First-principles data

orthorhombic LiMgGa10O16 in C2221 by r²SCAN -> volume 10.2 Å³/atom
cubic Ti(SeO3)2 in Pa-3 by DD-r2SCANH with spin-orbit coupling -> excess of the least direct gap over the band gap by DD-r2SCANH 0.00 eV
tetragonal HfNb2Cu in P4/nmm by r²SCAN -> calculated band gap 0.00 eV
Ag2BeSiS4 in I-4 by r²SCAN -> lattice thermal conductivity along a at 300 K by the Boltzmann equation in r2SCAN 1.48 W/(m K), lattice thermal conductivity along b at 300 K by the Boltzmann equation in r2SCAN 1.48 W/(m K), lattice thermal conductivity along c at 300 K by the Boltzmann equation in r2SCAN 1.20 W/(m K), free path beyond which half of the heat is carried at 300 K by the Boltzmann equation in r2SCAN 8.1 nm, mean lattice thermal conductivity with one isotope of each element at 300 K by the Boltzmann equation in r2SCAN 1.40 W/(m K), share of the heat-carrying phonons' scattering that is by four-phonon collisions at 300 K by the Boltzmann equation in r2SCAN 30.4 %
cubic ScCo4Cd(110) surface in F-43m by r²SCAN -> work function 4.09 eV
tetragonal ScMnPd2 in P4/mmm by r²SCAN -> volume 16.1 Å³/atom
orthorhombic CuSbSe in Pmn21 by Ziman's formula (on r2SCAN's electron-phonon coupling, with PBEsol's spin-orbit correction) -> rise of the phonon-limited resistivity with temperature at 300 K in r2SCAN, with any correction for spin-orbit coupling 0.343 % per K
monoclinic MgNiP2O7 in P21 by derived from Berry phases under strain for piezoelectricity (r2SCAN+U, with HSE06's ε∞) -> sensing figure of a clamped film 5.8 GV/m
Ti3Mo4C7 in P3m1 by r²SCAN -> energy of formation -0.49 eV/atom
La4Al3I6 in P-31m by r²SCAN -> energy of formation -1.33 eV/atom
monoclinic Sc2Si2O7 in P21/c by first-order quasi-harmonic phonons in HSE06 (with r2SCAN's k-mesh correction) -> volume at 300 K with vibrations by HSE06 11.48 Å³ per atom, share of the positive part of the expansion at 300 K that modes with a negative Grüneisen parameter cancel, by HSE06 14 %; vs measured: Sc2Si2O7 (C2/m): volume 11.47 Å³/atom (diffraction)
CdZnSb4 in F222, (131) surface by r2SCAN+rVV10 -> surface energy 0.50 J/m2
trigonal Y3Ir5Cu in P-3m1 by Meep, on r2SCAN -> contrast of the mask's dense lines 94.8 %, mask's difference in best focus between two pitches 7.2 nm
monoclinic TlBaLaSc2Se2S4 in Cc by r²SCAN -> energy of formation -2.02 eV/atom
orthorhombic Ba3Pt4As4(017) surface in Immm by r²SCAN -> surface energy 0.62 J/m2
trigonal Mg2CdAs2 in P-3m1 by r2SCAN+rVV10 -> volume 21.8 Å³/atom
Al2TiO5 in P-1 by r²SCAN -> volume 10.1 Å³/atom
orthorhombic RbK2AgAl4O8 in P212121, temperature: 300 by Boltzmann equation in r2SCAN+rVV10 -> mean width of the phonons, as a share of their frequency, in r2SCAN with dispersion forces at 300 K 3.8 %, share of the lattice thermal conductivity that is tunnelling between modes in r2SCAN with dispersion forces at 300 K 59 %
IrB2 in Pmmn by HSE -> calculated band gap 0.00 eV
hexagonal Ti2Mo3CrC6 in P-6m2 by r²SCAN -> density 7.14 g/cm³, energy above competing phases 40 meV/atom, cohesive energy 6.70 eV/atom, states at Fermi level 0.15 per eV per atom
monoclinic BaGeAs8O12F6 in P2/m by HSE -> energy of formation -1.70 eV/atom
triclinic Bi3As5O12 in P1 by r2SCAN+D4 -> energy of formation -1.35 eV/atom
orthorhombic CuGe2P3 in Imm2 by r2SCAN+rVV10 -> shear modulus 58 GPa, Young's modulus 144 GPa
trigonal Hf2ON2 in P-3c1 by HSE -> calculated least direct gap 3.75 eV, calculated band gap with spin-orbit coupling 3.62 eV, density 10.60 g/cm³, energy above competing phases 101 meV/atom